Simulation summary

Q: What does r²SCAN give for ordered Ta₀.₇₅Nb₀.₂₅C in C2/m (+1% uniaxial strain along [001])?
A: The longest Nb bond length in the first coordination shell is 2.263 angstrom and the mean transverse strain ε_trans is -0.240 %.

Task: estimate the r²SCAN result for karrooite (magnesium dititanate) in Cmcm.
Answer: calculated E_gap 3.2 eV
Experimentally, it has a band gap of 3.4 eV (pseudobrookite).

Q: What does PBEsol give for niobium-three-tin in P6₃/mmc?
A: The average volume per atom is 18 Å3/atom.
As measured, Nb3Sn (Pm-3n) has a volume of 18.49 Å³/atom (diffraction).

Task: estimate the GW (G₀W₀@PBEsol) result for anatase titanium(IV) oxide (+3% biaxial strain in the (001) plane).
Answer: calculated E_gap 3.4 eV
Measurements on unstrained TiO2 (anatase, I41/amd) find a band gap of 3.2 eV (bulk value).

Task: estimate the PBE result for LuYTa2O8 in P2.
Answer: average nearest-neighbor distance at the 6-coordinate Y site 2.313 angstrom

Task: estimate the PBE+D3(BJ) result for ordered WS₁.₂₅Te₀.₇₅ in P3m1 (+2% uniaxial strain along [1-100]).
Answer: strain energy 3.851 meV atom⁻¹ and applied uniaxial stress (σ > 0 for tension) 3.526 GPa

Task: estimate the B3LYP result for zinc-blende GaN in F-43m (at 3 GPa).
Answer: calculated E_gap 3.3 eV
As measured, GaN (zincblende, F-43m) at ambient pressure has a band gap of 3.3 eV (low temperature).

Task: estimate the PBE+D3 result for ordered Sn₀.₂₅Si₀.₇₅O₂ in Immm.
Answer: reciprocal of the direction-averaged inverse hole effective mass 1.460 m₀

Q: What does PBE give for TaNbTe₅ in Pm?
A: The mass per unit volume is 5.990 g/cm³, the mean nearest-neighbour distance is 2.716 angstrom, the cell parameter a is 5.534 angstrom, the unit-cell parameter b is 5.573 angstrom, the cell length c is 8.600 angstrom and the conventional-cell β is 107.6 deg.

Task: estimate the MACE-MPA-0 (machine-learned potential) result for BaSrZrSnO₆ in P4₂/mmc.
Answer: average volume per atom 15 Å3/atom

Q: What does GW (G₀W₀@PBE) give for ordered Sc₀.₈In₀.₂N in I4/m?
A: The calculated E_gap is 1.9 eV.

Q: What does PBE give for diplatinum silicide in P6₃/mmc (at 10 GPa)?
A: The average volume per atom is 14 Å3/atom.
In experiments on Pt2Si (I4/mmm) at ambient pressure, the volume is 15.49 Å³/atom (diffraction).